Benchmark for Rb2Pt3S4 (Fmmm)

Volume. Calculations give 25.91 Å³/atom with HSE06, 26.59 Å³/atom with PBE, 24.67 Å³/atom with optB88-vdW, 23.19 Å³/atom with LDA, 24.36 Å³/atom with the RPA on the volume (on PBEsol's orbitals), 26.98 Å³/atom with SevenNet-0 (machine-learned potential), 24.66 Å³/atom with WC, 26.67 Å³/atom with CHGNet 0.3.0 (machine-learned potential), 25.4 Å³/atom with r2SCAN, 28.69 Å³/atom with RPBE, 24.68 Å³/atom with PBEsol, 26.55 Å³/atom with PET-OMat-S (machine-learned potential), 24.76 Å³/atom with HSEsol and 24.41 Å³/atom with r²SCAN+rVV10. Experiment gives 25.59 Å³/atom (diffraction).